Calculated properties

Within HSE, a TiRh$_{2}$Al(1 0 0) slab (space group No. 139) (film 6.2 angstroms in thickness) is found to have a computed E$_{g}$ of 0.00 eV.
ThCr2Si2-type BaRh2As2 (space group I4/mmm) was studied in WC, where its computed E$_{g}$ equals 0.00 eV.
Within HSE12, an In$_{3}$Al$_{2}$P$_{4}$As(0 1 0) slab (space group No. 44) (film 8.1 angstroms in thickness) is found to have a computed E$_{g}$ of 1.98 eV.
a La$_{2}$SbO$_{2}$(1 0 1) slab (space group No. 139) (film 11.5 angstroms in thickness) was studied in HSE, where its computed E$_{g}$ equals 0.00 eV. Experimentally, La2SbO2 (anti-ThCr2Si2 type tetragonal, I4/mmm) has a band gap of 0.17 eV (film, optical absorption).